First-principles data

According to DFT (PBEsol), substitutional Au on the Cu site (AuCu) in tetragonal TiCuAl in I4mm (substitution level 1/9) has an electronic DOS in a window of about ±0.4 eV centered on the Fermi energy of 0.700 states/eV per atom.
According to r2SCAN meta-GGA, tetragonal PdCu3 in I4/mmm has a volume of 12.4 Å³/atom. In experiments on PdCu3 (P4/mmm), the volume is 12.50 Å³/atom (diffraction).